Simulation summary

Crystal  Symmetry  Case  Method  Remark  Mean atomic volume [Å^3/atom]  lab value
L21 Ru$_2$FeSn  -  -  SevenNet-l3i5 (machine-learned potential)  -  14.8  volume = 14.91 Å³/atom (diffraction)
SnMgO$_2$  No. 129  -  rev-vdW-DF2  -  14.9  -
AuCl  No. 194  -  PBE  -  30.8  -
FePb$_2$TaO$_6$  No. 225  -  PBE  not the ground state  13.2  -
alpha-PbO2-type SiO$_2$  -  under 8 GPa pressure  PET-MAD-S 1.6+D3(BJ) (machine-learned potential)  -  7.4  SiO2 (P3121) at ambient pressure: volume = 12.58 Å³/atom (diffraction)
KCoF$_3$  No. 123  -0.8% uniaxial deformation along [110]  MACE-MPA-0 (machine-learned potential)  -  14.2  unstrained KCoF3 (Pm-3m): volume = 13.49 Å³/atom (diffraction)
GdNbO$_4$  No. 65  -  PBE  -  13.9  -
Ta$_3$NbWMo$_3$  No. 35  (001) plane strained biaxially by +1%  AM05  -  16.5  -
SrNbO3  I4/mcm  at 5 GPa  PET-OMat-S (machine-learned potential)  -  13.2  SrNbO3 (Pnma) at ambient pressure: volume = 13.07 Å³/atom (diffraction)
CuCd4P3  P-6m2  at 1 GPa  PET-OMat-S (machine-learned potential)  -  20.7  -
CaPbH$_4$  No. 187  -  PBE+D3(BJ)  -  11.4  -
InAlO$_3$  No. 161  -  AM05  -  10.2  -
Ta$_4$Ti$_2$N$_3$  No. 12  -  PBEsol  -  12.7  -
hcp Ag  P63/mmc  -  PBE  -  17.9  volume = 17.81 Å³/atom (diffraction)
FeCoB$_2$  No. 31  (010) plane strained biaxially by -1.5%  PBE  -  7.8  -
W$_3$Mo$_5$N$_8$  No. 156  under 4 GPa pressure  MACE-MPA-0 (machine-learned potential)  -  9.8  -
TaW$_2$CN$_2$  No. 156  under 2 GPa pressure  r²SCAN  -  12.4  -
Na$_2$IrO$_3$  No. 12  +2.4% uniaxial deformation along [010]  PBEsol  -  11.4  -
Sr$_5$Ge$_3$H  No. 140  -  PET-OMAD-S (machine-learned potential)  -  27.8  -
Y2FeAlO6  Fm-3m  -  SevenNet-l3i5 (machine-learned potential)  -  10.8  -
Pb$_3$S$_2$Se  No. 71  -1.5% uniaxial deformation along [100]  PET-MAD-S 1.6 (machine-learned potential)  -  27.6  -
ZrTi$_3$Si$_8$  No. 38  -  PBEsol  -  14.5  -
TaRuIrCo  No. 47  -  RPBE  -  14.3  -
Pb$_2$AlTaO$_6$  No. 123  -  LDA  -  11.9  -